First-principles data

With r2SCAN+rVV10, we obtain for InTeZr in P4/nmm a mean atomic volume of 24.0 Å³ per atom. With r²SCAN, we obtain for Ge₂Hf₂NiPS in P4/nmm a mean atomic volume of 16.0 Å³ per atom. Calculations on Cu₁₆O₂₄PdSr₇ in Pmm2 with r2SCAN+U yield a mean atomic volume of 13.4 Å³ per atom. With r²SCAN, we obtain for Ca₂Ge₄Nb₃ in P2₁/c a mean atomic volume of 19.2 Å³ per atom. With PBEsol, we obtain for Si₃Te₇V₈ in Amm2 a mean atomic volume of 21.6 Å³ per atom. Calculations on Li₂Mg₁₁N₁₂Sr₃Y₂ in C2/m with r²SCAN yield a mean atomic volume of 13.1 Å³ per atom. With HSE06, we obtain for ordered Zr₀.₅Ti₀.₅SnO₃ in R3 a mean atomic volume of 18.4 Å³ per atom. With r²SCAN, we obtain for ordered Na₀.₅Li₀.₅YC in I4/mmm a mean atomic volume of 20.4 Å³ per atom. Calculations on AlCa₂NiO₅ in Ima2 with r²SCAN yield a mean atomic volume of 11.5 Å³ per atom. Calculations on Si31P2Se32S31 in P1 with vdW-DF3-opt2 yield a mean atomic volume of 24.4 Å³ per atom. Calculations on AlGeSi₂W₂ in Aem2 with r²SCAN yield a mean atomic volume of 14.2 Å³ per atom. Calculations on Mg₂O₈Sn₃ in R-3m with r²SCAN yield a mean atomic volume of 12.0 Å³ per atom. Calculations on Al₆F₂₇RbSi₂ in P-6m2 with r²SCAN yield a mean atomic volume of 15.4 Å³ per atom. With r²SCAN, we obtain for As₂O₆Pb in P-31m a mean atomic volume of 12.7 Å³ per atom. With r²SCAN, we obtain for Ni₅Pt₃ in Cmmm a mean atomic volume of 12.5 Å³ per atom. Calculations on CSbV₂ in R-3m with r²SCAN yield a mean atomic volume of 13.8 Å³ per atom. With rev-vdW-DF2, we obtain for CaF₆Sn in R-3 a mean atomic volume of 16.1 Å³ per atom. With r²SCAN, we obtain for Ba₂CrS₄ in P2₁/m a mean atomic volume of 27.5 Å³ per atom. With HSE06, we obtain for bixbyite diindium trioxide a mean atomic volume of 13.0 Å³ per atom. Measurements on it find a volume of 12.94 Å³/atom (diffraction). Calculations on FeGa₂Pt₄ in Ibam with r²SCAN yield a mean atomic volume of 15.0 Å³ per atom. With r²SCAN, we obtain for K4W4O13 in P4/mmm a mean atomic volume of 13.2 Å³ per atom. With r²SCAN, we obtain for titanium(III) nitride a mean atomic volume of 9.5 Å³ per atom. When it is measured, the volume is 9.51 Å³/atom (diffraction). Calculations on Au₂CuZr₆ in I4/mmm with r²SCAN yield a mean atomic volume of 20.5 Å³ per atom. With r²SCAN, we obtain for SnNb8O21 in P2/c a mean atomic volume of 12.4 Å³ per atom. With r2SCAN+D4, we obtain for Ga4Sb3S4 in C2 (no spin) a mean atomic volume of 27.2 Å³ per atom. With r²SCAN, we obtain for Au₃Hf₂NaO₆ in C2/m a mean atomic volume of 14.6 Å³ per atom. With r2SCAN+rVV10, we obtain for NaBiSe2 in C2/c a mean atomic volume of 26.4 Å³ per atom. With r2SCAN+rVV10, we obtain for Ga₂GeS in I-42d a mean atomic volume of 21.8 Å³ per atom. With r²SCAN, we obtain for Al₃Co₄Fe in Im-3m a mean atomic volume of 11.3 Å³ per atom. Calculations on N₁₇Sc₁₅ in P4/mmm with r2SCAN+rVV10 yield a mean atomic volume of 11.7 Å³ per atom. Calculations on manganese(II) diarsenate in C2/c with r²SCAN yield a mean atomic volume of 12.6 Å³ per atom. When Mn2As2O7 (C2/m) is measured, the volume is 12.57 Å³/atom (295 K, diffraction). With r2SCAN+rVV10, we obtain for ILiMg₂Te₂ in Cmc2₁ a mean atomic volume of 33.1 Å³ per atom.